According to r2SCAN, with independent particles, tetragonal Ag₆CdGa (P4/mmm, #123) has a k_film(193 nm) of 1.28, a thin-film refractive index (n) at λ = 193 nm of 1.06 and a film thickness required to reach an optical density of 3 at 193 nm of 87 nm.
At the r²SCAN level, Fe5Pt (Cmmm) shows a formation energy per atom of -0.16 eV/atom.
According to HSE, rutile-type FeF₂ has a calculated minimum direct energy gap of 3.81 eV, a mass per unit volume of 4.22 g/cc and an energy above the lowest-energy combination of other phases of -208 meV/atom. Experimentally, it has a density of 4.28 g/cm³ (rutile).
According to r²SCAN, rhombohedral Sc₄ZnGa₃ (R3̄m, #166) has a shear modulus of 45 GPa and a Young's modulus of 114 GPa.
At the r²SCAN level, layered perovskite Sr₂VO₄ shows an rms Fermi velocity of 3.15 10⁵ m/s, a plasma frequency for light polarized along a of 2.71 eV, a Drude plasma frequency for E ∥ b of 2.71 eV and a plasma energy along the c direction of 0.39 eV.
According to r2SCAN+rVV10, triclinic SbTe₂Se₆ (P1̄, #2) has a shear modulus of 6 GPa and a Young's modulus of 17 GPa.
According to G0W0@r2SCAN, rock-salt HfN (Fm3̄m, #225) has an excited-electron lifetime at 2 eV from one-shot GW of 8.5 fs, an electron inelastic mean free path λ at 2 eV in the G0W0 approximation of 9.1 nm, an electron inelastic mean free path λ at 5 eV in the G0W0 approximation of 1.4 nm, a quasihole lifetime at 2 eV from one-shot GW of 6.7 fs and a hole IMFP at 2 eV (G0W0) of 6.9 nm.
At the r²SCAN level, Zn3BeSe4 (P-43m) shows a formation energy per atom of -0.85 eV/atom.
At the r2SCAN with spin-orbit coupling, by independent particles and with the shift to HSE06's gap, at 589 nm level, zavaritskite (BiOF) (P4/nmm, #129) (gap: HSE06, wavelength: 589, thickness: 500) shows a real part of the refractive index at 589 nm including spin-orbit effects (provided the direct gap exceeds the photon energy) of 2.24 and a SOC-included birefringence at 589 nm (if the photon energy is less than the direct gap) of 0.135.
According to r²SCAN, triclinic ordered Ga₁.₇₅Al₀.₂₅O₃ (P1̄, #2) has a mass per unit volume of 5.68 g/cc, an energy above the lowest-energy combination of other phases of 2 meV/atom and a cohesion energy of 5.12 eV/atom.
At the r2SCAN+rVV10, harmonic level, tetragonal Sr₂ZnGe₂OS₆ (P4̄2₁m, #113) shows a r2SCAN+vdW rms vibrational amplitude of Ge per Cartesian direction at 298 K of 0.0877 angstrom.
At the r2SCAN+U level, triclinic Fe₉Ti₇O₂₄ (P1, #1) shows a shear modulus of 56 GPa and a Young's modulus of 154 GPa.
At the r²SCAN level, a defect chalcopyrite ZnGa₂Te₄(100) slab (I4̄, #82) shows a surface formation energy of 0.40 J m⁻².
According to Meep, on r2SCAN, tetragonal PdS (P4₂/mmc, #131) has a wire-grid PER at 365 nm of 26.2 dB and a wire-grid transmittance T at λ = 365 nm of 65 %.
According to HSEsol, CuCdAlTe3 (Cm) has a calculated minimum direct energy gap of 1.50 eV, a bandgap calculated with spin–orbit coupling (SOC) of 1.34 eV, a mass per unit volume of 5.59 g/cc and an energy above the lowest-energy combination of other phases of 17 meV/atom.
At the r²SCAN level, X2-Lu₂SiO₅ shows a cell volume per atom of 12.8 Å³/atom. Measurements on it find a volume of 12.84 Å³/atom (293 K, diffraction).
At the r²SCAN level, the (110) surface of Mg4TeSe2S (I-42m) shows a surface formation energy of 0.52 J m⁻².
At the anisotropic Eliashberg theory in r2SCAN level, Ir5In2Sn5 (I4mm) shows a r2SCAN superconducting critical temperature from the anisotropic Eliashberg equations of 0.5 K.
At the r²SCAN level, rhombohedral HgGa₄Sb₄Te (R3m, #160) shows a magnetic moment of 0.00 μB/atom.
According to r2SCAN+rVV10, triclinic NbSb₃O₇ (P1̄, #2) has a mass per unit volume of 5.39 g/cc, an energy above the lowest-energy combination of other phases of 95 meV/atom and a cohesion energy of 5.04 eV/atom.
According to r2SCAN+U, monoclinic La₂FeGaO₆ (P2₁/c, #14) has a magnetic moment of 0.00 μB/atom.
At the r2SCAN+rVV10 level, tetragonal ordered Mg₀.₅Hg₀.₅Te (I4̄2d, #122) shows a calculated Kane parameter E_p for the transition across the lowest direct bandgap of 9.94 eV.
According to r²SCAN, LuFe6Sn6 (P6/mmm) has a maximum local magnetic moment of 2.71 μ_B, a μ_0M of 0.00 T, a Fermi-level spin polarization magnitude of 0.00 % and an energy by which FM order is favored over the best competing order of -9 meV per magnetic atom.
According to r2SCAN+U, monoclinic CrGeO₄ (C2/m, #12) has a cell volume per atom of 9.5 Å³/atom.
According to r2SCAN+U, wolframite-type MnMoO4 (P2/c) has a lowest optical phonon frequency at Γ of 99 cm-1.
At the strained cells' levels (r2SCAN, without spin-orbit coupling) level, rhombohedral RbBiTe₂ (R3̄m, #166) shows a deformation potential constant for holes of 1.8 eV.
According to isotropic Eliashberg theory in r2SCAN, cubic Co₃NiSi₈ (Pm3̄m, #221) has an isotropic Eliashberg T_c (r2SCAN, SOC-corrected where applicable) of 0.0 K.
According to r²SCAN, Zn₂SiO₄-II has an ε_∞ (r2SCAN) of 3.22.
At the r²SCAN level, the (221) surface of Mg6Au (Cmcm) shows a surface formation energy of 0.85 J m⁻².
According to r²SCAN, Ca2BiO2(AsO4) (Cmc21) has a mass per unit volume of 5.20 g/cc, an energy above the lowest-energy combination of other phases of -28 meV/atom and a cohesion energy of 4.92 eV/atom.
According to Boltzmann equation in r2SCAN, Li5ScO4 (P2/m) has a mean relative phonon linewidth at room temperature (BTE, r2SCAN) of 11.94 %.
At the HSE level, KInO (C2/m) shows a calculated bandgap energy of 0.87 eV.